## PbSrPBr [R3m]
r2SCAN+rVV10 results
volume: 31 Å³ per atom

## MnCo₂Al intermetallic [Pm3̄m]
r2SCAN meta-GGA results
net moment: 1.2 μB per atom
measured: MnCo2Al (B2, Pm-3m): saturation moment per atom 0.72 μB (film, 298 K, Brillouin light scattering)

## strontium zirconium tin oxide (Sr₂ZrSnO₆) [C2/m]
HSE06 hybrid DFT results
remark: doubtful
hole mass (harmonic mean over directions): 1.944 m_e

## antimony trisulfide (Sb₂S₃), freestanding sheet, -0.8% uniaxial strain along the shortest lattice vector
DFT (PBEsol) results
ionization potential: 5.3 eV

## Sc3RuCoAl3Ga [Pm], Pm order with 67% unlike pairs
SCAN+rVV10 results
remark: doubtful: it includes the strain energy of another functional's geometry
energy of formation: -0.6 eV per atom

## hexagonal-diamond Ge [P63/mmc]
DFT-LDA results
volume: 23 Å³ per atom
measured: Ge (Fd-3m): volume 22.64 Å³/atom (298 K, diffraction)

## C₆H₄BrNO₃ [P2₁/c], at p = 2 GPa
r2SCAN+D3(BJ) results
mean electron mass: 1.60 electron masses

## YMn₃Ga₉ intermetallic [C2/m]
r2SCAN meta-GGA results
remark: doubtful
volume: 16 Å³ per atom

## calcium nickel silicide (CaNiSi₂) [R3̄m]
HISS results
lowest optical phonon at the zone centre (negative if imaginary): 131.9 cm⁻¹

## PtAg [R-3m], at 2.5 GPa
r2SCAN meta-GGA results
lattice constant a: 2.786 Å
lattice constant c: 28.27 Å
density: 15.88 g/cm³
mean distance to the nearest neighbour: 2.786 Å
shortest distance from Pt to its first shell of neighbours: 2.786 Å
longest distance from Pt to its first shell of neighbours: 2.846 Å

## yttrium rhenium platinum silicide (Y₂RePt₃Si₄) [P4̄m2], +3% biaxial strain parallel to (001)
DFT-LDA results
density of states within about 0.2 eV of the Fermi level: 0.387 states/eV per atom

## molybdenum iron cobalt germanide (MoFeCoGe) [F4̄3m]
r2SCAN meta-GGA results
elastic constant C12: 200.8 GPa
elastic constant C44: 110.3 GPa
largest spin moment on one atom: 1.432 μB
Poisson's ratio (Hill average): 0.351
longitudinal speed of sound in a polycrystal: 5.935 km/s
transverse speed of sound in a polycrystal: 2.841 km/s

## MoTiSiC3 [P3m1]
RPA@PBEsol results
remark: doubtful: it includes the strain energy of another functional's geometry
energy of formation: 0.2 eV per atom

## cesium lithium rhodium fluoride (Cs₂LiRhF₆) [P3̄m1], uniaxially strained by -2% along [112̄0]
HSE06 hybrid DFT results
calculated band gap: 4.8 eV

## L12 AgCu3 [Pm-3m], on the lattice of PdCu3
HSE12s results
calculated band gap: 0.0 eV

## zirconium titanium tungsten telluride (ZrTiWTe₆) [P312]
rev-vdW-DF2 results
volume: 27 Å³ per atom

## LaPdCuLi [R3m], +2.4% shear strain between [11-20] and [1-100]
PET-OMat-S (machine-learned potential) results
energy relative to the unstrained cell: 0.966 meV/atom
shear stress: 0.628 GPa

## KCaHgSb [P-43m]
r2SCAN meta-GGA results
volume: 31 Å³ per atom

## LaYCN₂O₂ [P3m1]
DFT-LDA results
mean electron mass: 0.89 electron masses

## LaY₂RhPd₂In₃ [Amm2]
MACE-MPA-0 (machine-learned potential) results
energy of formation: -0.8 eV per atom

## Ga₈Te₅Se₃ [Pm], Pm chemical order, 19% hetero-pairs
rev-vdW-DF2 results
energy relative to the Pm order with 36% unlike pairs: 0.197 meV/atom

## Pb₅CdSeTe₅ [P3m1]
SCAN+rVV10 results
hole mass (harmonic mean over directions): 0.235 m_e

## manganese(II) nitride (Mn₃N₂) [I4/mmm], -1% biaxial strain parallel to (001)
PBEsol+DMFT results
remark: not the ground state
largest lasting moment of a d shell in the paramagnet: 3.726 μB
largest instantaneous moment of a d shell: 3.897 μB

## R-niobium pentoxide, -1.5% biaxial strain parallel to (100)
DFT (PBEsol) results
volume: 14 Å³ per atom
measured: unstrained Nb2O5 (C2/m): volume 14.64 Å³/atom (diffraction)